First-principles data

formula; space group; case; measured; method; remark; result
YAlN2; R-3m, #166; -; -; DFT (PBEsol); -; calculated lowest direct band-gap energy E_dir 2.026 eV
rock-salt NaF; Fm-3m, #225; +2% biaxial strain in the (111) plane; unstrained NaF (Fm-3m): optical gap 10.6 eV (lowest absorption peak); PBE0@PBE; -; calculated energy band gap 8.8 eV
Zr2Tl3Al3; P-4m2, #115; -; -; r2SCAN meta-GGA; -; DOS near E_F (about ±0.2 eV) 0.475 states/eV per atom
ZnAl2O4; I4/mmm, #139; -; ZnAl2O4 (Fd-3m): volume 9.46 Å³/atom (diffraction); PET-MAD-S 1.6 (machine-learned potential); -; mean atomic volume 10 Å^3/atom
MnPS3; -; sheet; -; DFT (PBE); not the ground state; ionization energy 5.3 eV
Ba3Al2TiO8; Cm, #8; -; -; WC; -; calculated lowest direct band-gap energy E_dir 2.327 eV
rutile GeO2; -; +2.25% biaxial strain in the (001) plane; unstrained GeO2 (rutile, P42/mnm): band gap 4.6 eV (single crystal, spectroscopic ellipsometry); GW (G0W0@PBEsol); -; calculated lowest direct band-gap energy E_dir 2.907 eV
Be12Zr; I4/mmm; -; -; PET-OMAD-S (machine-learned potential); -; wavenumber of the lowest-lying optical phonon at the Brillouin zone centre (negative if imaginary) 273.9 1/cm
HfVSi2; R-3m; on the lattice of HfTaSi2; -; DFT (PBE); -; "DOS near E_F (about ±0.2 eV) 0.767 states/eV per atom; average v_F 2.857 10⁵ m/s"
Mo2CrN3; Cmc21, #36; +1.2% biaxial strain in the (001) plane; -; DFT (PBEsol); -; mean atomic volume 9 Å^3/atom
Pb2STe; Pmm2; -3% biaxial strain in the (100) plane; -; r2SCAN meta-GGA; -; "a-axis length 4.525 angstrom; b lattice parameter 6.094 angstrom; unit-cell parameter c 4.470 angstrom; ρ_calc 7.735 g/cm^3; avg. NN distance r_NN 2.967 angstrom; minimum first-shell coordination distance d_min of S 2.857 angstrom"
Pt3ZnO6; Cmmm, #65; +1% uniaxial strain along [100]; -; HSE06@PBE; -; calculated lowest direct band-gap energy E_dir 1.336 eV